crystal & symmetry & system & theory & remark & result & experimental value \\
\hline
hexagonal WC & P-6m2 & (11-20) surface, 7.3 Å film & DFT (PBE) & - & surface energy 3.77 J/m² & WC (P-6m2): mean surface energy = 2.8 J/m² \\
AlBAs₂ & R3m & (11-20)-oriented surface, 9.3 Å thick film & PBEsol+D3(BJ) & - & calculated smallest direct gap 0.840 eV & - \\
SiH & P-3m1 & sheet, 2 layers & r²SCAN+D3(BJ) & doubtful & mean spacing of the layers 4.964 Å & - \\
Ni₂KSe₂ & I4/mmm & neutral V_Ni, supercell size: 25 atoms, reference: pure elements & DFT (r2SCAN) & - & formation energy 0.12 eV & - \\
IrRu₃O₈ & P2/m & - & MS2 & - & calculated band gap 0.00 eV & - \\
zirconium disulfide & Pca2₁ & (100)-oriented surface, 6.4 Å thick film & hybrid DFT (HSE06) & - & ionization potential 4.92 eV & ZrS2 (P-3m1): ionisation energy = 6.9 eV (single crystal, (001) face, photoemission threshold) \\
sodium tetrafluoroaurate & I4/mcm & neutral V_F, supercell size: 24 atoms, reference: pure elements & DFT (r2SCAN) & - & formation energy 3.17 eV & - \\
ordered In₀.₂Ga₀.₆Al₀.₂Sb & Cm & - & DFT (r2SCAN) & - & calculated gap between filled and empty levels 0.000 eV & - \\